compound; symmetry; case; method; bulk modulus [GPa]; experimental value
TiVInC; #186; -; SevenNet-0 (machine-learned potential); 138; -
Ba3TaO6; C2/m; -; MACE-MPA-0 (machine-learned potential); 74; -
Ti₂V₂C₃; #160; -; PET-OMAD-S (machine-learned potential); 199; -
AgCo5Al6; Cmmm; -; SevenNet-l3i5 (machine-learned potential); 164; -
Ag₂CdSiS₄; #121; -; PBEsol; 69; -
WRu2Zn; Fm-3m; -; vdW-DF3-opt1; 280; -
Mg2MnSe3; Imm2; -; PET-OMat-S (machine-learned potential); 45; -
Ti8Ru3Pd; P4/mmm; -; PET-OMat-S (machine-learned potential); 151; -
TiNbAs; #129; -; HSE06; 169; -
TaNbSSe₃; #164; at 8 GPa; r²SCAN+D3(BJ); 100; -
La₄InGaN₂; #187; -; PBEsol; 62; -
Fe₃Ni₇; #12; -; MEAM (force field); 182; -
SrCu₄Sb₄; #87; -; PET-OMAD-S (machine-learned potential); 57; -
SrTa₇O₉; #123; -; PBEsol; 235; -
SrCd₂N₂; #164; -; vdW-DF3-opt2; 94; -
KHF₂; #194; on the lattice of TlHF2; SevenNet-0 (machine-learned potential); 10; unstrained KHF2 (I4/mcm): bulk modulus 25.1 GPa (powder)
V2ReS6; Cm; -; rVV10; 56; -
NiAl₂; #225; -; LDA; 127; -
Mn₃Co₄Ge; #63; -; PET-OMat-S (machine-learned potential); 215; -
ScTi₃P₂; #107; -; PBEsol; 140; -
Mo2SnC; R3m; -; PET-OMAD-S (machine-learned potential); 169; -
RbCaSbCl₆; #149; -; r2SCAN; 14; -
Ti₂N₂Se; #194; -; SevenNet-l3i5 (machine-learned potential); 151; -
LaPtAuAl2; P4/nmm; -; PET-MAD-S 1.6 (machine-learned potential); 98; -